tetragonal K₂CdI₂F₂ [No. 139]; rev-vdW-DF2; density: 4.28 g/cm³; energy above competing phases: 1 meV/atom
orthorhombic Sr₂ScRh₃ [No. 71]; r2SCAN; density: 6.23 g/cm³; energy above competing phases: 137 meV/atom; cohesive energy: 4.37 eV/atom; states at Fermi level: 0.45 per eV per atom
zinc-blende aluminum phosphide [No. 216]; r²SCAN+rVV10; formation energy: -0.73 eV/atom; vs expt.: formation enthalpy = -166.5 kJ/mol, or -0.8628 eV/atom (single crystal, 298 K)
tetragonal diplatinum silicide; r²SCAN+rVV10; volume: 15.3 Å³/atom; vs expt.: volume = 15.49 Å³/atom (diffraction)
KHF2 [Pnnm]; HSE06; theoretical least direct gap: 9.08 eV
SnS, doped with 10^18.8 cm⁻³ Na, grown at 300 °C with anion share 0.7; VASP (PBEsol with hybrid band edges); log10 of the holes per cm³: 18.80; log10 of the solubility per cm³: 19.54; supersaturation: -0.179 eV
hexagonal RbBr₂F [No. 187]; an optimally tuned hybrid with spin-orbit coupling; theoretical band gap: 5.01 eV
tetragonal Zr₂CuSb₃ [No. 115]; r²SCAN+rVV10; volume: 21.9 Å³/atom; vs expt.: volume = 22.51 Å³/atom (diffraction)
Ir on Rh(111) at +1.4% strain and 100 °C; RPBE; d-band centre: -2.05 eV; lowest exchange energy with the second layer: -0.13 eV; CO adsorption energy: -1.77 eV
In in Rh at 360 °C and +0.6 GPa; VASP (PBE) (remark: positive pressure is hydrostatic tension); solute-vacancy binding energy: 0.249 eV; exchange barrier: 0.663 eV; solute's relaxation volume: 5.78 Å³; log10 of the solute's D in cm²/s: -25.53
trigonal Pt₂Ga₃ [No. 164]; r²SCAN+rVV10; net magnetic moment: 0.00 μB/atom
triclinic sodium orthoplumbate [No. 2]; DD-r²SCANH with spin-orbit coupling; excess of the least direct gap over the band gap by DD-r2SCANH: 0.00 eV
monoclinic CoSbSe [No. 14]; r²SCAN+rVV10; density: 7.84 g/cm³; energy above competing phases: 8 meV/atom; cohesive energy: 3.81 eV/atom; states at Fermi level: 0.12 per eV per atom; vs expt.: CoSbSe (marcasite type, Pnnm): density = 7.68 g/cm³ (298 K, X-ray density)
AlSb containing 10^18.7 Ge atoms/cm³, grown at 525 °C and anion richness 0.4 (0 = anion-poor, 1 = anion-rich); our DFT code (r²SCAN); log10 of the holes per cm³: 18.70; supersaturation: -0.170 eV
tetragonal Ru₃ZnGaAl₃ [No. 99]; r2SCAN; density: 7.90 g/cm³; energy above competing phases: 81 meV/atom; cohesive energy: 4.78 eV/atom; states at Fermi level: 0.40 per eV per atom
+1% strained F–Si(O)–O–Si–H surface dimer; VASP (PBE, initial state); Si 2p shift of the right atom: 0.35 eV
β-PrZnPO; HSE06 (remark: 4f levels left out); theoretical band gap: 1.98 eV
orthorhombic Cs₂PdCl₂F₂ [No. 65]; r²SCAN+rVV10; net magnetic moment: 0.00 μB/atom
cubic Mn₃InC [No. 221]; PBEsol; formation energy: 0.01 eV/atom
olivine-type LiScSiO₄; G₀W₀@r²SCAN; least direct gap by G0W0 from r2SCAN: 8.12 eV; excess of the least direct gap over the band gap by G0W0 from r2SCAN: 0.00 eV
tetragonal CaTm₄Pd₂Pb [No. 140]; r2SCAN (remark: 4f moments left out); net magnetic moment: 0.00 μB/atom
trigonal Li₂CaO₂ [No. 164]; BEEF-vdW; formation energy: -2.33 eV/atom
monoclinic LuBiO₂Cl₂ [No. 11]; r²SCAN+D4; mean electron effective mass: 1.21 m_e
CN on the Si face of 3C-SiC(111) at +1% strain; VASP (PBE); grafting energy: 0.396 eV per site; ionisation potential: 10.4 eV; electron affinity: 9.16 eV